DFT results

Calculations on lanthanum cobalt silicide (LaCoSi2) (Cmcm, no. 63) with r2SCAN meta-GGA (remark: the magnetic order is undecided) yield a largest atom-resolved magnetic moment of 0.50 μ_B, a volume magnetization μ_0M of 0.00 T, an absolute DOS spin polarization at E_F of 0.0 % and a min(E_non-FM) − E_FM of -2 meV per magnetic atom.

With r2SCAN+rVV10, we obtain for BiSb3Se6 (Pmc21, no. 26) a volume per atom of 28 A^3/atom.

Calculations on the (301) face of palladium platinum germanide (PdPtGe) (Pnma, no. 62) with r2SCAN meta-GGA yield a surface energy γ of 1.1 J m-2.

Calculations on Ac4(AsO3)3(AsO4) (P1, no. 1) (start: r²SCAN) with GW (G0W0@r2SCAN) yield a theoretical band-gap energy of 6.0 eV.

Calculations on Rb6Sr3P4S16 (I-4c2, no. 120) with r2SCAN+rVV10 yield a volume per atom of 27 A^3/atom.

Experiment gives BN (R3m) a density of 2.25 g/cm³ (rhombohedral). Experiment gives BN (hexagonal (layered), P63/mmc) a smallest direct gap of 6.42 eV (film, 300 K, photocurrent excitation spectroscopy). Calculations on r-BN (R3m) with HSE06+D3 yield a theoretical lowest direct bandgap of 6.14 eV, a ρ of 2.34 g/cc and an energy relative to competing phases of 29 meV per atom.

With r2SCAN meta-GGA, we obtain for the (221) face of zvyagintsevite (Pd3Pb) a surface energy γ of 1.2 J m-2.

Calculations on BaPt(SeO3)2 (C2/m) with r2SCAN meta-GGA yield a magnetic moment of 0.0 μB per atom.

Calculations on tetragonal YOCl with r2SCAN+D4 yield a ρ of 4.64 g/cc.

Calculations on Cs2YbI2Br2 (I4/mmm) with r2SCAN+rVV10 yield a volume per atom of 43 A^3/atom.

With our DFT code (r2SCAN, Freysoldt), we obtain for the Sn dopant in Al25Ga22In1N48 a depth of the (+1/−1) charge-state transition level of -0.190 eV, a correlation energy (U) of 0.464 eV and a Franck-Condon ionization energy of 1.03 eV.

With r2SCAN+rVV10, we obtain for Au2InGa2Sn (P-4m2) a theoretical band-gap energy of 0.0 eV.

Calculations on delafossite AgGaO2 (R-3m, no. 166) with r2SCAN+rVV10 yield a ρ of 7.35 g/cc, an energy relative to competing phases of -67 meV per atom and an E_coh of 4.44 eV per atom.

Calculations on barium copper sulfide (Ba2Cu7S6) (Amm2, no. 38) with r2SCAN meta-GGA yield a magnetic moment of 0.0 μB per atom.

With DFT (PBE), we obtain for the Nb-Rh compound Nb3Rh17 (R-3m, no. 166) a ρ of 11.61 g/cc, an energy relative to competing phases of 23 meV per atom, an E_coh of 6.21 eV per atom and a density of states at the Fermi energy of 1.14 per eV per atom.

Calculations on HoPaAl4 (P6/mmm) with r2SCAN meta-GGA (remark: 4f moments left out) yield a magnetic moment of 0.0 μB per atom.

Calculations on the (110) face of Zr-W-Pd compound Zr2WPd (Fm-3m, no. 225) with r2SCAN+rVV10 yield a vacuum work function of 4.3 eV.

Calculations on ZnO, doped with 10^15.1 cm⁻³ Li, grown at 1300 °C with anion share 1 and 10^0 bar of hydrogen, annealed at 1100 °C with VASP (PBEsol with hybrid band edges) (remark: hydrogen from H2 or its compound with the anion, whichever gives it the lower chemical potential) yield an acceptor energy level of 0.400 eV.

With r2SCAN meta-GGA, we obtain for the (111) surface of LiMgRhSn (F-43m) a surface energy γ of 0.9 J m-2.

Calculations on hydrogen in an interstitial position (H_i) in potassium tin oxide (K2SnO2) (P212121, no. 19) with r2SCAN, against HSE06's band edges yield a min(E_T − E_V, E_C − E_T) for the deepest defect level of 1.33 eV, a donor ionization energy of 1.33 eV and an acceptor level of interstitial hydrogen above the valence-band maximum of 1.85 eV.

Experimentally, Ni2MnSb (Fm-3m) has a saturation moment per atom of 0.805 μB (low-temperature magnetization). Calculations on Heusler Ni2MnSb (Fm-3m, no. 225) with r2SCAN meta-GGA yield a magnetic moment of 1.1 μB per atom.

Measurements on Si2O3Cl2 (R-3) find a volume of 20.34 Å³/atom (291 K, diffraction). Calculations on Si2O3Cl2 (P321, no. 150) with optB86b-vdW yield a volume per atom of 23 A^3/atom.

Calculations on magnesium zinc oxide (Mg3ZnO4) (P4/mmm, no. 123) with r2SCAN meta-GGA yield a ΔH_f of -2.6 eV per atom.

Calculations on the (010) face of Nb-Ru-Cu-Sn compound Nb3Ru2CuSn3 (Imm2, no. 44) with r2SCAN meta-GGA yield a vacuum work function of 4.5 eV.